{"formula": "YbMn2Sb2", "sg": "P-3m1", "xc": "r2SCAN", "volume [Å³ per atom]": 25.6, "measured": "volume = 26.35 Å³/atom (diffraction)"}
{"formula": "MgWF6", "sg": "R-3", "xc": "r2SCAN+U", "formation energy [eV per atom]": -3.14}
{"formula": "Mn₂CaP₂", "sg": "I4/mmm", "xc": "HSE06", "calculated least direct gap [eV]": 1.23}
{"formula": "Ru₃WSi₂(110) surface", "sg": "P4/mmm", "xc": "r2SCAN", "surface energy [J/m²]": 2.39}
{"formula": "AuSrBaGe₃(012) surface", "sg": "Fmmm", "xc": "r2SCAN", "work function [eV]": 3.28}
{"formula": "SnIn₂ZnP₄(110) surface", "sg": "I4̄2m", "xc": "r2SCAN+rVV10", "semilocal electron affinity [eV]": 4.28, "semilocal ionisation energy [eV]": 5.38}
{"formula": "AuFe", "sg": "P4/mmm", "xc": "r2SCAN", "largest atomic moment [μB]": 3.21, "magnetisation [T]": 1.21, "size of the spin polarisation at Fermi level [%]": 51, "lead of parallel spins over the best other order [meV per magnetic atom]": 47, "measured": "AuFe (P4/mmm): ordered moment = 2.5 μB (film, for Fe)"}
{"formula": "monoclinic WY₂O₆(211̄) surface", "xc": "r2SCAN", "surface energy [J/m²]": 1.00}
{"formula": "ZrScC₂(101̄4) surface", "sg": "R3̄m", "xc": "r2SCAN", "remark": "on (10−14), O next to Sc, H to C", "energy of H2O's fragments side by side in r2SCAN [eV]": -1.08}
{"formula": "orthorhombic CaVO3", "sg": "Pnma", "case": "(010) surface", "xc": "r2SCAN", "remark": "on the CaO side of (010), nearest to Ca and O", "barrier to splitting gaseous H2 in r2SCAN [eV]": 0.043, "barrier to splitting adsorbed H2 in r2SCAN [eV]": 0.15, "transition-state energy for splitting H2 in r2SCAN [eV]": 0.04}
{"formula": "SrNb8O14", "sg": "Pbam", "case": "interstitial S", "xc": "r2SCAN", "remark": "with the framework broken", "binding energy of one added S atom [eV]": -1.89}
{"formula": "Pd4Te", "sg": "Fdd2", "case": "(010) surface", "xc": "r2SCAN", "surface energy [J/m²]": 0.88}
{"formula": "chalcopyrite GaCuS₂(102) surface", "xc": "r2SCAN", "surface energy [J/m²]": 0.61}
{"formula": "LaNaP₂S₆", "sg": "P3̄1c", "xc": "r2SCAN", "bulk modulus [GPa]": 14}
{"formula": "CdHg₂SeS₂", "sg": "Cm", "xc": "r2SCAN", "calculated band gap [eV]": 0.13}
{"formula": "Rh₂Sc₇Te₂", "sg": "Imm2", "xc": "PBEsol", "volume [Å³ per atom]": 21.3}
{"formula": "Mg₂C", "sg": "Fm3̄m", "case": "interstitial As (Asᵢ)", "xc": "r2SCAN, against HSE06's band edges", "defect's donor level, below the conduction-band bottom [eV]": 0.17, "defect's deepest level, from the nearer band edge [eV]": 0.40}
{"formula": "Bi₃YS₆", "sg": "P2₁/m", "xc": "r2SCAN+rVV10", "volume [Å³ per atom]": 25.1}
{"formula": "CrInCdS₄", "sg": "Imma", "xc": "r2SCAN+rVV10", "volume [Å³ per atom]": 21.1}
{"formula": "GaCo₃Ge₂(202̄1) surface", "sg": "P6/mmm", "xc": "r2SCAN", "surface energy [J/m²]": 1.67}
{"formula": "Zn₂AgBO₄", "sg": "I4̄2m", "xc": "HSE06", "calculated least direct gap [eV]": 3.11}
{"formula": "TaCsI₆", "sg": "C2/c", "xc": "r2SCAN+rVV10", "net magnetic moment [μB per atom]": 0.00}
{"formula": "FeLiP", "sg": "P4/nmm", "xc": "r2SCAN", "net magnetic moment [μB per atom]": 0.00}
{"formula": "Th₂La₂C₃", "sg": "R3̄m", "xc": "r2SCAN", "density [g/cm³]": 7.85, "energy above competing phases [meV/atom]": -4, "cohesive energy [eV/atom]": 6.44, "states at Fermi level [per eV per atom]": 0.43}